DFT results

Hg2AsI (R3m), (11-20) surface, 9.0 Å film by PBE+D3(BJ) => calculated min. direct gap 1.388 eV
MnPtS4 (P2/m, No. 10), nanosheet, 1L nanosheet by HSE06 (remark: doubtful: the step to a band edge, which was taken from another method's bands, may not hold here) => calculated band gap Eg 0.9 eV
SnSb2Te4, nanosheet by PBE => E_vac − E_VBM 5.0 eV
zinc-blende cadmium monoxide, (110) facet, d_slab = 3.6 Å by HSE06 => calculated min. direct gap 2.227 eV; vs measured: bulk CdO (Fm-3m): smallest direct gap 2.2 eV
epsilon-dititanium nitride by r²SCAN (remark: doubtful: it includes the strain energy of another functional's geometry) => ΔHf -1.5 eV/atom; vs measured: formation enthalpy -397.4 kJ/mol (handbook value quoted as experimental)
Hf3ZrO8 (P-4m2, No. 115) by PBE => unit-cell parameter a 3.597 Å, cell length c 10.48 Å
Ca2PdCd (Amm2, No. 38), (010) facet, d_slab = 4.2 Å by revPBE => density of states within about 0.2 eV of the Fermi energy 0.547 states/eV per atom
Hf2NiPtGe2 (P-4m2, No. 115) by PET-OMat-S (machine-learned potential) => ΔHf -0.8 eV/atom
Ti2Pt3Se10 (P-3m1), neutral Pt-on-Ti antisite, 45-atom cell by PBE+D3(BJ) => mean outward NN displacement Δr around the defect -0.022 Å, maximum host-atom displacement Δr_max 0.040 Å
sodium bismuth disulfide (R-3m, No. 166), (11-20) facet, d_slab = 8.0 Å by LAK => electron affinity (EA) 2.8 eV
epsilon-iron monosilicide (P213, No. 198), (001) facet, d_slab = 4.5 Å by PBE (remark: doubtful) => E_vac − E_VBM 4.7 eV
4H-gallium monoselenide, nanosheet, 2 ML by HSE06@PBE => E_vac − E_VBM 5.8 eV; vs measured: GaSe (phase not stated): ionisation energy 5.4 eV